As measured, MgFe2O4 (alloy, Fd-3m) has a shear modulus of 80.1 GPa (ultrasonics at 300 MPa). r2SCAN+U predicts that magnesium ferrite (MgFe$_{2}$O$_{4}$) in R$\bar{3}$m has a shear modulus of 46 GPa and a Young's modulus of 124 GPa.
r2SCAN predicts that NSn$_{3}$Zr$_{5}$ in P6$_{3}$/mcm has a net magnetic moment of 0.00 μB/atom.
RPBE gives In$_{3}$SSe$_{4}$ in P3m1 (remark: on (0001)) a potential of zero charge in RPBE of 1.44 V and a double layer's capacitance in RPBE of 13.4 μF/cm².
r2SCAN gives the (3$\bar{1}$$\bar{2}$1) face of lithium chromate (Li$_{2}$CrO$_{4}$) in R$\bar{3}$ (spin polarization neglected) a surface energy of 0.45 J/m2.